When AlGaMgSSe2Te in P1, No. 1 is calculated with r²SCAN, the volume is 26.4 Å³/atom.
We ran PET-MAD-S 1.6 (machine-learned potential) on CsLiAgF6 in P-31c and found that its volume is 17.8 Å³/atom.
We ran MACE-MPA-0+D3(BJ) (machine-learned potential) on C3H3BrO2 in Cmc21, No. 36 (at 2 GPa) and found that its volume is 12.0 Å³/atom. Experiment gives C3H3BrO2 (Cmc21) at ambient pressure a volume of 12.60 Å³/atom (291 K, diffraction).
We ran GGA-PBEsol on NaBa2O6At in Fm-3m (-3.6% uniaxial strain along [001]) and found that its volume is 14.8 Å³/atom.
When cubic LaTiO3 in Pm-3m is calculated with MACE-MPA-0 (machine-learned potential), the volume is 12.4 Å³/atom. In the lab, LaTiO3 (Pm-3m) shows a volume of 12.05 Å³/atom (diffraction).
When Pb5HgS6 in C2/m (+1.6% biaxial strain in the (001) plane) is calculated with HSE, the volume is 26.1 Å³/atom.
When C6H8O4 in P1 is calculated with r²SCAN+D3(BJ), the volume is 8.7 Å³/atom. Experiment gives it a volume of 9.21 Å³/atom (293 K, diffraction).
We ran PET-MAD-S 1.6 (machine-learned potential) on Cd5Hg2Se7 in R3m and found that its volume is 29.1 Å³/atom.
We ran GGA-PBEsol on AlIrLiNb in P4/nmm, No. 129 and found that its volume is 14.8 Å³/atom.
We ran LDA on LiRhSnTi in F-43m, No. 216 and found that its volume is 14.7 Å³/atom.
We ran GGA-PBEsol on B19 PdTi in Pmma, No. 51 (-1% uniaxial strain along [001]) and found that its volume is 15.0 Å³/atom. In experiments on unstrained PdTi (Pm-3m), the volume is 16.08 Å³/atom (diffraction).
When Ag2Au9Cu in C2/m, No. 12 (-0.75% biaxial strain in the (100) plane) is calculated with EAM (force field), the volume is 16.3 Å³/atom.